Lattice constant a, by material and method

half-Heusler YAuPb. Calculations give 6.798 Å with DFT (r2SCAN) and 6.731 Å with DFT (PBEsol). In the lab it is 6.729 Å (diffraction).

ZrCo2 (Fd-3m). Calculations give 6.799 Å with DFT (PBEsol) and 6.74 Å with DFT-LDA. Measurements give 6.94 Å (MgCu2 type), 6.96 Å (polycrystal, X-ray diffraction at room temperature) and 6.901 Å (MgCu2 (C15) type).

PaO2 (Fm-3m). Calculations give 5.392 Å with DFT (PBEsol) and 5.437 Å with DFT (r2SCAN). Experiment gives 5.505 Å, 5.509 Å (face-centred cubic) and 5.507 Å (cubic).

vacancy-ordered double perovskite Cs2HfI6. Calculations give 11.8 Å with DFT (r2SCAN), 11.9 Å with hybrid DFT (HSE06) and 12 Å with DFT (PBE). Measurements give 11.609 Å (K2PtCl6 type).

CdO (Fm-3m). Calculations give 4.704 Å with PBE0, 4.703 Å with DFT (PBEsol) and 4.783 Å with DFT (PBE). Measurements give 4.695 Å (298 K) and 4.689 Å (cubic, 300 K).

B2 ScCd. Calculations give 3.486 Å with DFT (PBEsol), 3.535 Å with DFT (PBE) and 3.522 Å with DFT (r2SCAN). In the lab it is 3.513 Å (CsCl type, 298 K).

NdRh2Ge2 (I4/mmm). Calculations give 4.111 Å with DFT (PBEsol). Measurements give 4.143 Å (CeAl2Ga2 type) and 4.153 Å (diffraction).

Be12Fe (I4/mmm). Calculations give 7.169 Å with DFT (PBE), 7.131 Å with DFT (r2SCAN) and 7.109 Å with DFT (PBEsol). Experiment gives 7.25 Å (diffraction) and 7.253 Å (ThMn12 type).